DFT results

Formula	Space group	System	Functional	Remark	Result	observed
tetragonal Mn1 Pd8	#139	spins alternating (001) planes	DFT-HSE06	-	magnetization M 0.00 μB per atom	-
triclinic C₁₀H₁₂Sb₂O₄	#2	-	HSE06+D3(BJ)	-	theoretical band-gap energy 4.73 eV	-
trigonal ordered MoSSe₀.₅Te₀.₅	#156	-1% biaxial strain in the (0001) plane	rev-vdW-DF2	-	conduction-band effective mass 0.55 m0	-
monoclinic Co1 Rh2	#12	+1.5% uniaxial strain along [010]	DFT-PBEsol	-	a-axis lattice constant 9.538 Å; b 2.691 Å; length of lattice vector c 6.162 Å; ρ 11.48 g/cm3; mean NN distance 2.552 Å; minimum distance from Rh to its nearest neighbors 2.541 Å	-
orthorhombic Cd1 Cs1 Mg3 P3	#25	-	DFT-PBEsol	-	hole conductivity effective mass (directional harmonic mean) 1.375 m0; Hill shear modulus 20.77 GPa; Young's modulus E in the Hill approximation 51.29 GPa; ν (Hill average) 0.235; polycrystalline longitudinal elastic wave velocity v_l 4.161 km/s	-
trigonal Pb2 S3 Sn1	#164	-	DFT-r2SCAN	-	V/N 26.0 Å^3/atom	-
PSF3	Pmn21	-	HLE17	-	theoretical band-gap energy 5.33 eV	-
tetragonal Ca2 In1	#139	-	DFT-PBEsol	doubtful	DOS within ~0.2 eV of E_F 0.680 states/eV per atom; energy difference ΔE with respect to the P6̄2m phase 28.27 meV atom⁻¹	-
tetragonal As1 In3 P2	#139	-	PET-OMat-S (machine-learned potential)	-	B_0 61 GPa	-
rhombohedral In1 O6 Sc3	#146	on the lattice of Sc3VO6	G0W0+BSE	-	reflectance (589 nm) 13.24 %; n at 589 nm 2.144	-
cubic Co1 Hf1 Ir1 Sc1	#216	-2% biaxial strain in the (110) plane	MACE-MPA-0 (machine-learned potential)	-	energy difference ΔE with respect to the unstrained lattice 10.75 meV atom⁻¹; average in-plane stress (tensile positive) -5.421 GPa	-
tetragonal Pd4 Sb4 Zr3	#121	-	DFT-PBEsol	-	hole conductivity effective mass (directional harmonic mean) 0.599 m0	-
orthorhombic Co1 Ni2 Ru1	#25	Pmm2 order	PET-OMat-S (machine-learned potential)	-	E_f 0.10 eV atom⁻¹	-
tetragonal B2 Co2 Y1	#139	on the lattice of YCo2P2	r2SCAN-L	-	DOS within ~0.2 eV of E_F 0.610 states/eV per atom	-
Pt5Ag	P4/mmm	+0.8% biaxial strain in the (100) plane	DFT-PBEsol	-	V/N 15.4 Å^3/atom	-
PtO2F	C2221	-	DFT-PBEsol	-	mean NN distance 1.659 Å; average Pt-site bond length (4 nearest neighbors) 1.979 Å	-
β-USi2	P6/mmm	-	DFT-HSE06	doubtful	V/N 18.3 Å^3/atom	volume 20.08 Å³/atom (diffraction)
orthorhombic Hf1 K2 Se4 Sn1	#74	-	PET-OMat-S (machine-learned potential)	-	Hill shear modulus 23.51 GPa; Young's modulus E in the Hill approximation 57.98 GPa; highest Γ-point phonon frequency of the simulation cell 177.2 1/cm; total energy minus that of the P2/m configuration in which 46% of pairs are unlike 16.96 meV atom⁻¹; ν (Hill average) 0.233; polycrystalline longitudinal elastic wave velocity v_l 3.672 km/s	-
orthorhombic P2 Si1 Zn1	#39	-	GW (G0W0@PBEsol)	-	theoretical direct band gap 0.875 eV	P2 Si1 Zn1 (I-42d): smallest direct gap 2.96 eV (300 K, electroreflectance)
FePt2Ni	P4/mmm	-0.75% biaxial strain in the (001) plane	DFT-r2SCAN	-	V/N 13.4 Å^3/atom	-
Ca2HfNb3Ir4	C222	-	DFT-r2SCAN	-	ρ 10.37 g/cm3; mean NN distance 2.733 Å; a-axis lattice constant 6.314 Å; b 10.49 Å; length of lattice vector c 6.316 Å; average Nb-site bond length (4 nearest neighbors) 2.585 Å	-
monoclinic Nb1 Rb3 Se3 Te1	#9	-	DFT-HSE06	-	V/N 38.9 Å^3/atom	-
Fe6GaGe	P-6m2	-3% biaxial strain in the (0001) plane	PET-OMat-S (machine-learned potential)	-	energy difference ΔE with respect to the unstrained lattice 23.57 meV atom⁻¹; average in-plane stress (tensile positive) -10.16 GPa	-
monoclinic ordered SrMg₀.₅Cd₁.₅	#8	-	DFT-HSE06	-	theoretical band-gap energy 0.00 eV	-
monoclinic AlNbO₄	-	+0.75% uniaxial strain along [010]	DFT-HSE06	-	a-axis lattice constant 12.07 Å; b 3.789 Å; length of lattice vector c 6.446 Å; ρ 4.345 g/cm3; mean NN distance 1.855 Å; minimum distance from Nb to its nearest neighbors 1.779 Å	AlNbO4 (C2/m): a = 12.156, b = 3.735, c = 6.489 Å (X-ray powder diffraction, on the paper's own axes)
monoclinic O3 Pb1 Ru1	#11	at 6 GPa	PBEsol+DMFT	-	largest long-lived d-shell local moment in the paramagnetic state 0.067 μ_B; maximum short-time (τ = 0) d-shell moment 1.497 μ_B	-
orthorhombic O4 Rb3 Re1	#44	+2.4% uniaxial strain along [001], other dimensions held	DFT-PBEsol	-	mean NN distance 2.160 Å; minimum distance from Re to its nearest neighbors 1.797 Å; largest Re–ligand distance in the first coordination shell 1.820 Å	-
Hf2Ti2Cr3N7	R3m	at 6 GPa	DFT-PBEsol	-	volumetric strain -2.035 %	-
trigonal Sb2 Se6 Sn3	#162	+2.25% shear strain between [11-20] and [0001]	DFT-PBEsol	-	theoretical band-gap energy 0.00 eV	-
monoclinic Mg5 Pb1 Se6	#12	-	MACE-MPA-0 (machine-learned potential)	-	Hill shear modulus 34.22 GPa; Young's modulus E in the Hill approximation 85.79 GPa; ν (Hill average) 0.253; polycrystalline longitudinal elastic wave velocity v_l 4.581 km/s; v_t (polycrystal) 2.633 km/s; Debye temperature from elastic wave velocities 308.4 K	-
hexagonal-diamond Ge	#194	+4.5% biaxial strain in the (11-20) plane	Tersoff (force field)	-	V/N 24.2 Å^3/atom	unstrained Ge (Fd-3m): volume 22.63 Å³/atom (298 K, diffraction)
Nb3TaMo4	P4/mmm	-	DFT-HSE06	without LO-TO splitting	highest phonon wavenumber at q = 0 (without LO–TO splitting) 267 1/cm	-